{"compound": "hcp magnesium metal", "system": "P = 1.5 GPa", "method": "r2SCAN", "mean Fermi speed [10⁵ m/s]": 10.09, "melting point [K]": 1133, "experiment": "Mg (P63/mmc) at ambient pressure: melting point 923 K (99.8% Mg)"}
{"compound": "Cu3Au-type Pt3Cd", "method": "r2SCAN", "remark": "doubtful", "mean Fermi speed [10⁵ m/s]": 4.154}
{"compound": "L21 Co2FeSi", "method": "PBEsol", "mean Fermi speed [10⁵ m/s]": 2.794, "maximum spin magnetic moment on a single atom [μB]": 2.753, "experiment": "ordered moment 2.6 μB (L2_1 full Heusler, for Fe, 300 K, XMCD at L2)"}
{"compound": "cubic InSn3", "space_group": "Fm-3m", "system": "+1.6% [111] uniaxial strain", "method": "r2SCAN", "remark": "doubtful", "mean Fermi speed [10⁵ m/s]": 10.84}
{"compound": "trigonal Cu3In", "space_group": "P-3m1", "method": "vdW-DF", "mean Fermi speed [10⁵ m/s]": 9.699}
{"compound": "CsCl-type iron monosilicide", "method": "revPBE", "mean Fermi speed [10⁵ m/s]": 2.070}
{"compound": "trigonal AuInAsCl", "space_group": "P3m1", "method": "LDA", "remark": "doubtful", "mean Fermi speed [10⁵ m/s]": 3.916}
{"compound": "CsCl-type AuLi", "space_group": "Pm-3m", "method": "PBE+D4", "remark": "doubtful", "mean Fermi speed [10⁵ m/s]": 11.36}
{"compound": "MnTe", "space_group": "P63/mmc", "method": "PW91", "mean Fermi speed [10⁵ m/s]": 3.327, "maximum spin magnetic moment on a single atom [μB]": 3.732, "experiment": "ordered moment 5 μB (NiAs type, for Mn)"}
{"compound": "cubic Ir3In", "space_group": "Pm-3m", "method": "r2SCAN", "remark": "doubtful", "mean Fermi speed [10⁵ m/s]": 3.320}
{"compound": "gallium-I", "method": "LDA", "remark": "doubtful", "mean Fermi speed [10⁵ m/s]": 7.834}
{"compound": "L12 trinickel silicide", "system": "keeping the Ni3Ge lattice", "method": "PW91", "mean Fermi speed [10⁵ m/s]": 1.552, "G_Hill [GPa]": 80.92, "modulus of elasticity (Hill average) [GPa]": 206.8, "elastic stiffness constant C11 [GPa]": 238.4, "elastic stiffness constant C12 [GPa]": 113.9, "elastic stiffness constant C44 [GPa]": 96.41, "experiment": "unstrained Ni3Si (Pm-3m): Young's modulus 139.3 GPa"}
{"compound": "CdSe", "space_group": "Fm-3m", "system": "+3.6% uniaxial strain along [111], other dimensions held", "method": "PBEsol", "mean Fermi speed [10⁵ m/s]": 4.278, "strain energy per atom [meV atom⁻¹]": 9.011, "tension-positive uniaxial stress [GPa]": 3.465}
{"compound": "tetragonal Ni2NH", "space_group": "P-4m2", "system": "P = 8 GPa", "method": "PBE", "mean Fermi speed [10⁵ m/s]": 1.850}
{"compound": "cubic TiCo", "space_group": "Pm-3m", "system": "P = 8 GPa", "method": "PBEsol", "mean Fermi speed [10⁵ m/s]": 3.364}
{"compound": "orthorhombic ordered Hf0.5Ti0.5Si", "space_group": "Cmmm", "method": "revTPSS", "remark": "doubtful", "mean Fermi speed [10⁵ m/s]": 3.980}